Computed values

When NiP$_2$ (No. 58) is calculated with DFT (r2SCAN), the volume is 14 Å³ per atom. In experiments on NiP2 (C2/c), the volume is 14.59 Å³/atom (diffraction). When AlCu$_2$La (No. 194) is calculated with DFT (r2SCAN), the reflectance (450 nm) is 48 %, the reflectance (550 nm) is 58 %, the reflectance (633 nm) is 64 % and the reflectance (650 nm) is 66 %. When Pb(SH)2 (Pm) is calculated with r²SCAN shifted to the HSE06 gap, the refractive index at 589 nm (perpendicular to the ab plane) is 2.50, the refractive index at 589 nm (along b) is 2.94 and the refractive index at 589 nm (along a) is 3.05. We ran DFT (r2SCAN) on Zn$_3$Ag$_6$Ba$_2$ (No. 189) and found that its mean Bader basin volume (Ba) is 27.3 Å³, its mean Bader basin volume (Ag) is 23.8 Å³ and its mean Bader basin volume (Zn) is 19.6 Å³. When ScCeRb$_2$Se$_4$ (No. 10) is calculated with r²SCAN+rVV10, the electrons per atom (filled shells, Rb 4p) is 6.0, the band centre from the valence band top (filled shells, Rb 4p) is -12.05 eV, the electrons per atom (filled shells, Ce 5d) is 1.8, the electrons per atom (filled shells, Ce 4f) is 1.2, the band centre from the valence band top (filled shells, Ce 4f) is -0.29 eV and the electrons per atom (filled shells, Sc 3d) is 1.5. We ran r²SCAN+rVV10 on C$_{12}$H$_{12}$CoN$_{10}$O$_2$ (No. 41) and found that its electron mass within layers is 6.0 m_e, its electron density of states mass is 5.9 m_e, its effective density of conduction states at 300 K is 3.6e+20 per cm³, its distance to the next conduction band of its spin is 0.00 eV, its distance to the conduction bottom of the other spin is 0.67 eV and its hole mass is 27 m_e. We ran r²SCAN+rVV10 shifted to the HSE06 gap on Zr$_3$BrCl$_7$ (No. 156) and found that its calculated onset above band gap is 0.02 eV, its onset of direct absorption at 10 per μm is 1.82 eV, its direct absorption at 589 nm is 1.6 per μm and its efficiency of an ideal solar cell 0.5 μm thick by direct absorption is 26.1 %. When Fe5ZnGa2 (I4/mmm) is calculated with DFT (r2SCAN), the log moment slope with log volume is 0.78 and the hydrostatic bulk modulus is 143 GPa. When MnZn$_2$K$_2$Te$_4$ (No. 12) is calculated with r²SCAN+rVV10 shifted to the HSE06 gap, the refractive index at 589 nm (perpendicular to the ab plane) is 2.63, the refractive index at 589 nm (along b) is 2.77 and the refractive index at 589 nm (along a) is 2.83. When Ir$_5$Rh$_4$ (No. 139) is calculated with DFT (r2SCAN), the nearest neighbours (Rh–Ir) is 2.68 Å. We ran DFT (r2SCAN) on AlVMoO7 (Pnma) and found that its electrons per atom (filled shells, O 2p) is 4.8 and its band centre from the valence band top (filled shells, O 2p) is -2.28 eV. We ran r²SCAN shifted to the HSE06 gap on K2RuO3 (P63/m) and found that its refractive index at long wavelengths is 1.75, its electronic permittivity is 3.08, its refractive index at 589 nm is 1.80, its birefringence at long wavelengths is 0.191, its birefringence at 589 nm is 0.206 and its Abbe number is 25. When CoIr (Pnma) is calculated with DFT (r2SCAN), the elastic constant (C44) is 116 GPa, the elastic constant (C55) is 117 GPa and the elastic constant (C66) is 114 GPa. When PtPdLa (No. 74) is calculated with DFT (r2SCAN), the mean interband ε2 from 800 to 2500 nm is 43. We ran DFT (r2SCAN) on MgPt6In (P4/mmm) and found that its quadrupole coupling size (In) is 20.6 MHz and its highest NQR line (In) is 3.43 MHz. We ran DFT (r2SCAN) on the 121Sb Mössbauer parameters of Sc$_4$SbSe$_2$ (No. 63) and found that its isomer shift against InSb (Sb) is 1.68 mm/s, its quadrupole coupling (Sb) is -5.03 mm/s, its field gradient Vzz (Sb) is 11.5 ×10²¹ V/m² and its field gradient's asymmetry (Sb) is 0.79.